Simulation summary

With HSE06, we obtain for monoclinic EuZn₇Ni₈(CN)₃₂ in C2 a calculated E_gap of 2.12 eV.
Calculations on orthorhombic Na₅O₂(OH) in Cmc2₁ with HSE06 yield a calculated E_gap of 3.63 eV.
With HSE06, we obtain for orthorhombic RaTa₂Se₄ in Pbcm a calculated E_gap of 0.75 eV.
In experiments on AlAs (F-43m), the band gap is 2.16 eV (cubic, indirect). With HSE06, we obtain for aluminum arsenide (AlAs) a calculated E_gap of 2.08 eV.
With HSE06, we obtain for trigonal BaCdO₂ in P3₁21 a calculated E_gap of 2.98 eV.
Calculations on rhombohedral RbSn₂CN₃H₆Br₆ in R3 with HSE06 yield a calculated E_gap of 3.31 eV.
Calculations on orthorhombic BeHfTe₃ in Cmc2₁ with HSE06+D3 yield a calculated E_gap of 0.12 eV.
Calculations on trigonal Tl₂₃Ga(P₂O₇)₆ in P31m with HSE06 yield a calculated E_gap of 2.66 eV.
Calculations on cubic Co₄B₆O₁₃ in I4̄3m with HSE06 yield a calculated E_gap of 4.63 eV.
Calculations on rhombohedral rubidium hexafluoroantimonate (RbSbF₆) in R3̄ with r2SCAN yield a calculated E_gap of 6.27 eV.
Calculations on orthorhombic Cs₄RbBiNbO₃ in Pnnm with r2SCAN+rVV10 yield a calculated E_gap of 0.00 eV.
Calculations on cubic TlSrHfSbO₆ in F4̄3m with G0W0 with spin-orbit coupling yield a calculated E_gap of 4.24 eV.
Calculations on tetragonal Er₂RuSn₂SiTe in P4/nmm with r2SCAN (remark: 4f levels left out) yield a calculated E_gap of 0.00 eV.
With DD-r2SCANH, we obtain for orthorhombic RaSmCdPSe₂ in Pnma (remark: 4f levels left out) a calculated E_gap of 2.28 eV.
Calculations on monoclinic Sr₇HgTa₃₂O₈₈ in C2 with HSE06 yield a calculated E_gap of 4.98 eV.
With HSE06, we obtain for cubic Sr₄Bi₆O₁₉ in I23 a calculated E_gap of 1.53 eV.
With r2SCAN, we obtain for hexagonal CsPaO₃ in P6₃/mmc a calculated E_gap of 3.40 eV.
With HSE06, we obtain for triclinic hafnium germanate (HfGeO₄) in P1 a calculated E_gap of 5.07 eV.
With DD-RSH-CAM, we obtain for orthorhombic sodium aluminate (NaAlO₂) in Pnma a calculated E_gap of 8.05 eV.
Calculations on triclinic AgAl₂F₇ in P1̄ with HSE06 yield a calculated E_gap of 4.78 eV.
With HSE06, we obtain for triclinic La₄Ac₂CuW₂O₁₃Cl₅ in P1̄ a calculated E_gap of 3.35 eV.
As measured, CuNbO3 (C2/m) has a band gap of 2.0 eV. Calculations on rhombohedral CuNbO₃ in R3c with HSE06 yield a calculated E_gap of 1.80 eV.
Calculations on orthorhombic Ni₉IrGe₂ in Cmmm with r2SCAN yield a calculated E_gap of 0.00 eV.
With HSE06, we obtain for cubic Li₆VO₅Cl in F4̄3m a calculated E_gap of 5.02 eV.
Calculations on RbKHfO2(O2) in P21/c with HSE06 yield a calculated E_gap of 5.44 eV.
With HSE06, we obtain for orthorhombic Gd₃ZrO₅N in Cmc2₁ a calculated E_gap of 4.47 eV.
With r2SCAN, we obtain for hexagonal Ta₄Rh₃ in P6/mmm a calculated E_gap of 0.00 eV.
With DD-r2SCANH, we obtain for tetragonal MgBeS₂ in I4̄2d a calculated E_gap of 5.00 eV.
With HSE06, we obtain for monoclinic La₆O₈(O₂) in C2/m a calculated E_gap of 5.28 eV.
Calculations on tetragonal MgZnBe₂Te₄ in I4̄ with HSE06 yield a calculated E_gap of 2.89 eV.
As measured, In0.5Ga0.5N (alloy, wurtzite, P63mc) has a band gap of 1.75 eV (film, 295 K, optical absorption). With HSE06, we obtain for rhombohedral InGaN₂ in R3m a calculated E_gap of 1.28 eV.
Calculations on ZrZn3Al4 in P4/mmm with r2SCAN yield a calculated E_gap of 0.00 eV.